Calculated properties

Formula & Space group & Case & measured & Functional & Calculated largest gap near E_F [eV] & Calculated gap between the highest occupied and lowest unoccupied levels [eV] \\
\hline
Lu2Si2O7 & P41212 & neutral O vacancy (site 4 of 4), 44-atom cell & undoped Lu2Si2O7 (C2/m): optical gap 7.15 eV (10 K, exciton peak in synchrotron VUV luminescence excitation) & DD-RSH-CAM & 5.765 & 5.765 \\